Calculated properties

cubic Al16CdNi31Hf16 (I-43m, no. 217) was studied in r2SCAN meta-GGA, where its magnetic moment equals 0.00 μB/atom.

Within r2SCAN meta-GGA, tetragonal CrO5P (P4/n, no. 85) is found to have a bulk modulus of 39 GPa.

Within r2SCAN+rVV10, the (10-11) surface of Tl2WO4 (P-3m1) (remark: perhaps lowered by a distortion) is found to have a surface energy of 0.27 J/m2.

monoclinic HfSb2 (C2/m, no. 12) was studied in r2SCAN meta-GGA, where its density equals 9.48 g/cm³, its energy above competing phases equals 136 meV/atom, its cohesive energy equals 4.15 eV/atom and its states at Fermi level equals 0.29 per eV per atom.

Interstitial H in MgZn2Te2Se (P3m1) was studied in r2SCAN+rVV10, against HSE06's band edges, where its defect's donor level, below the conduction-band bottom equals 1.60 eV, its defect's acceptor level, above the valence-band top equals 0.71 eV, its defect's deepest level, from the nearer band edge equals 0.71 eV and its formation energy of interstitial H⁺ at the valence-band top equals 1.30 eV.

the (10-1) monoclinic PtSbI surface (P21/m, no. 11) was studied in r2SCAN+rVV10, where its work function equals 5.03 eV.

Zn9O8(OH)F (Cm) was studied in HSE06+D3, where its formation energy equals -1.53 eV/atom.

Within r2SCAN meta-GGA, the (100) orthorhombic Al3Ni2La surface (Cmcm, no. 63) (nonmagnetic calculation) is found to have a surface energy of 1.49 J/m2.

Within r2SCAN+rVV10, the (100) tetragonal VCu2AgTe4 surface (P-42m, no. 111) is found to have a surface energy of 0.53 J/m2.

Within r2SCAN meta-GGA, cubic Ni4Cu3NdO12 (Im-3, no. 204) is found to have a formation energy of -1.29 eV/atom.

monoclinic AlSc4Y7N12 (Cm, no. 8) was studied in r2SCANh, where its volume equals 13.2 Å³/atom.

trigonal Hf12MgN6S12 (P-31m, no. 162) (nonmagnetic calculation) was studied in r2SCAN meta-GGA, where its computed band gap equals 0.00 eV.

Ba2Ti3TaAs4O2 (Pmma) was studied in r2SCAN meta-GGA, where its surface energy of the lowest termination of the easiest face equals 0.62 J/m².

monoclinic Ge3F8 (P21/c, no. 14) was studied in r2SCAN+rVV10, where its density equals 4.29 g/cm³, its energy above competing phases equals -25 meV/atom and its cohesive energy equals 4.18 eV/atom.

Within HSE06 hybrid DFT, tetragonal Sn7Ti8InF48 (P4/mmm, no. 123) is found to have a computed band gap with spin-orbit coupling of 2.20 eV.

Within r2SCAN meta-GGA, triclinic Pd14MnLiS16 (P1, no. 1) is found to have a largest atomic moment of 3.70 μB, a magnetisation of 0.00 T and a lead of parallel spins over the best other order of -1 meV per magnetic atom.

In experiments on TiBaO3 (R3m), the volume is 12.84 Å³/atom (diffraction). Within r2SCAN meta-GGA, hexagonal TiBaO3 (P63/mmc, no. 194) is found to have a volume of 13.6 Å³/atom.

Experiment gives ZnGeN2 (Pna21) a band gap of 3.42 eV (powder). Within r2SCAN meta-GGA, orthorhombic ZnGeN2 (Pna21, no. 33) is found to have a computed least direct gap of 2.30 eV.

In the lab, FeGeO3 (C2/c) shows a volume of 11.40 Å³/atom (diffraction). Within r2SCAN+U, triclinic FeGeO3 (P1, no. 1) is found to have a volume of 10.2 Å³/atom.

LiCa3GaAs2S2 (P2/m) was studied in HSE06 hybrid DFT, where its computed least direct gap equals 1.39 eV and its computed band gap with spin-orbit coupling equals 1.26 eV.

Within r2SCAN meta-GGA, DyGaO3 (Pnma) is found to have a formation energy of -3.03 eV/atom.

monoclinic Nb3Se8Br4 (C2/m, no. 12) was studied in r2SCAN+rVV10, where its elongation of the equilibrium shape equals 1.72, its flatness of the equilibrium shape equals 1.71, its share of the equilibrium shape on its main form of face equals 36 %, its mean surface energy of the equilibrium shape equals 0.17 J/m², its formation energy of a 5 nm particle equals -0.740 eV per atom and its sphericity of the equilibrium shape equals 0.81.

tetragonal Ga2CuLi4AsS8 (P-42m, no. 111) was studied in r2SCAN+rVV10, where its density equals 3.03 g/cm³, its energy above competing phases equals 29 meV/atom and its cohesive energy equals 3.71 eV/atom.

Within optB86b-vdW, HfTe2 (Fd-3m) is found to have a volume of 30.5 Å³/atom.

Within r2SCAN+U, tetragonal MoO2H (I4/m, no. 87) is found to have a mean surface energy of the equilibrium shape of 0.65 J/m², a share of the equilibrium shape on its main form of face of 70 %, a flatness of the equilibrium shape of 1, an elongation of the equilibrium shape of 1.92, a sphericity of the equilibrium shape of 0.83 and a formation energy of a 5 nm particle of -1.474 eV per atom.

Within HSE06 hybrid DFT, orthorhombic Ta2Mg5Li4O12 (F222, no. 22) is found to have a computed least direct gap of 4.97 eV.

Within r2SCAN meta-GGA, monoclinic Ta3Ca2KO10 (P21/c, no. 14) is found to have a computed band gap of 3.26 eV.

In experiments on Ti4Bi4BaO15 (bismuth layer structure), the density is 7.473 g/cm³ (theoretical (X-ray) density). Aurivillius-phase Ti4Bi4BaO15 (Cmc21, no. 36) was studied in r2SCAN+U, where its density equals 7.44 g/cm³ and its energy above competing phases equals 13 meV/atom.

Within HSE06 hybrid DFT, tetragonal GaCuSiTe4 (I-4, no. 82) is found to have a volume of 29.1 Å³/atom.

Within r2SCAN meta-GGA, the (001) tetragonal Pt2Pd5Cr4Mg surface (P4/mmm, no. 123) is found to have an adsorption energy of whole CO2 in r2SCAN of -0.83 eV.

tetragonal AlGa2Hf (I4/mmm, no. 139) was studied in r2SCAN meta-GGA, where its bulk modulus equals 112 GPa.

triclinic VMnO3 (P-1, no. 2) was studied in r2SCAN+U, where its shear modulus equals 66 GPa and its Young's modulus equals 174 GPa.